## K₃Rb₃TeS₂Se₃ (R3, no. 146), under uniaxial strain of -1.5% in the [1-100] direction
DFT (PBEsol) results
remark: without LO-TO splitting
highest-frequency Γ mode without LO–TO splitting: 358 cm^-1

## Cs2GeCl5Br (I4mm), +0.8% uniaxial strain along [110]
DFT (PBEsol) results
remark: without LO-TO splitting
highest-frequency Γ mode without LO–TO splitting: 296 cm^-1

## AlGa₃N₂P₂ (Cm, no. 8), under uniaxial strain of +0.75% in the [010] direction
DFT (PBEsol) results
remark: without LO-TO splitting
highest-frequency Γ mode without LO–TO splitting: 561 cm^-1

## Fe6PbSi (P4/mmm)
PET-OMat-S (machine-learned potential) results
remark: without LO-TO splitting
highest-frequency Γ mode without LO–TO splitting: 317 cm^-1

## CdPb₂I₆ (P-31m, no. 162), under 1.5 GPa pressure
rVV10 results
remark: without LO-TO splitting
highest-frequency Γ mode without LO–TO splitting: 120 cm^-1

## rhombohedral FeBiO₃, under uniaxial strain of -1% in the [0001] direction
DFT (PBEsol) results
remark: without LO-TO splitting
highest-frequency Γ mode without LO–TO splitting: 564 cm^-1
experiment: unstrained FeBiO3 (R3c): highest zone-centre phonon = 598.84 cm⁻¹ (E mode, highest Raman-active mode)

## TlTa₃ (P4/mmm, no. 123), under 1.5 GPa pressure
DFT (PBEsol) results
remark: without LO-TO splitting
highest-frequency Γ mode without LO–TO splitting: 185 cm^-1

## Pd2AgCu3 (P4/mmm)
DFT (r2SCAN) results
remark: without LO-TO splitting
highest-frequency Γ mode without LO–TO splitting: 213 cm^-1

## KAlS2 (P-4m2)
DFT (r2SCAN) results
remark: without LO-TO splitting
highest-frequency Γ mode without LO–TO splitting: 481 cm^-1

## L12 SnPd₃
MACE-MPA-0 (machine-learned potential) results
remark: without LO-TO splitting
highest-frequency Γ mode without LO–TO splitting: 189 cm^-1

## AlScF₆ (Fm-3m, no. 225)
DFT (r2SCAN) results
remark: without LO-TO splitting
highest-frequency Γ mode without LO–TO splitting: 686 cm^-1

## LaCuO2 (P63/mmc)
hybrid DFT (HSE06) results
remark: without LO-TO splitting
highest-frequency Γ mode without LO–TO splitting: 705 cm^-1
experiment: LaCuO2 (3-layer polytype, R-3m): highest zone-centre phonon = 652 cm⁻¹ (powder, Raman)

## GaInS₂ (I4/mcm, no. 140)
DFT (PBEsol) results
remark: without LO-TO splitting
highest-frequency Γ mode without LO–TO splitting: 386 cm^-1

## Ni₅Pt (Cmmm, no. 65)
EAM (force field) results
remark: without LO-TO splitting
highest-frequency Γ mode without LO–TO splitting: 303 cm^-1

## CoMoNb₂ (P4/mmm, no. 123)
hybrid DFT (HSE06) results
remark: without LO-TO splitting
highest-frequency Γ mode without LO–TO splitting: 262 cm^-1

## RhYC₂ (Amm2, no. 38), +2% axial strain along [010] at fixed cross-section
PET-MAD-S 1.6 (machine-learned potential) results
remark: without LO-TO splitting
highest-frequency Γ mode without LO–TO splitting: 1406 cm^-1

## GaMoAs (P4/nmm, no. 129)
DFT (PBEsol) results
remark: without LO-TO splitting
highest-frequency Γ mode without LO–TO splitting: 298 cm^-1

## Al₂BP₃ (P3m1, no. 156), under 4.5 GPa pressure
DFT (PBEsol) results
remark: without LO-TO splitting
highest-frequency Γ mode without LO–TO splitting: 725 cm^-1

## CuCrNb₂ (Fm-3m, no. 225)
DFT (PBEsol) results
remark: without LO-TO splitting
highest-frequency Γ mode without LO–TO splitting: 243 cm^-1

## CsH₂PO₃S (Cm, no. 8)
DFT (PBEsol) results
remark: without LO-TO splitting
highest-frequency Γ mode without LO–TO splitting: 2404 cm^-1

## rhombohedral NbKO₃ (R3m, no. 160), +1% (11-20) biaxial strain
DFT (r2SCAN) results
remark: without LO-TO splitting
highest-frequency Γ mode without LO–TO splitting: 602 cm^-1
experiment: unstrained NbKO3 (R3m): highest zone-centre phonon = 600 cm⁻¹ (A1(TO) frequency)

## ScAcF₆ (R-3m, no. 166), under 8 GPa pressure
DFT (r2SCAN) results
remark: without LO-TO splitting
highest-frequency Γ mode without LO–TO splitting: 610 cm^-1

## Al₃PdHf₂ (R-3m, no. 166)
hybrid DFT (HSE06) results
remark: without LO-TO splitting
highest-frequency Γ mode without LO–TO splitting: 465 cm^-1

## B2S2O9 (C2)
HSE06+D3(BJ) results
remark: without LO-TO splitting
highest-frequency Γ mode without LO–TO splitting: 1483 cm^-1

## GaRuCa₂N (P4/mmm, no. 123)
DFT (PBEsol) results
remark: without LO-TO splitting
highest-frequency Γ mode without LO–TO splitting: 733 cm^-1

## Al₅Sb₃Se₃ (Pmm2, no. 25)
PET-MAD-S 1.6 (machine-learned potential) results
remark: without LO-TO splitting
highest-frequency Γ mode without LO–TO splitting: 405 cm^-1

## SnHgCuNaSe₄ (I-4, no. 82), +2.4% (110) biaxial strain
SevenNet-0 (machine-learned potential) results
remark: without LO-TO splitting
highest-frequency Γ mode without LO–TO splitting: 191 cm^-1

## SnGe₂ (Pnnm, no. 58)
DFT (r2SCAN) results
remark: without LO-TO splitting
highest-frequency Γ mode without LO–TO splitting: 238 cm^-1

## TaKF₆ (R-3, no. 148), fixed TlTaF₆ cell
DFT (PBEsol) results
remark: without LO-TO splitting
highest-frequency Γ mode without LO–TO splitting: 669 cm^-1

## PdK₂O₂ (Immm, no. 71)
DFT (PBEsol) results
remark: without LO-TO splitting
highest-frequency Γ mode without LO–TO splitting: 516 cm^-1

## NbRuRhAl (I-4m2), on the lattice of NbRuNiAl
DFT (PBEsol) results
remark: without LO-TO splitting
highest-frequency Γ mode without LO–TO splitting: 359 cm^-1

## InIrBe₄ (F-43m, no. 216)
SevenNet-0+D3(BJ) (machine-learned potential) results
remark: without LO-TO splitting
highest-frequency Γ mode without LO–TO splitting: 735 cm^-1